First-principles data

tetragonal indium monotelluride
functional: r2SCAN+rVV10
V/N: 32 A^3/atom
measured: InTe (Fm-3m): volume = 29.22 Å³/atom (diffraction)

Cu2Al2Te3Se (C2)
functional: HSE06
computed band gap Eg: 2.0 eV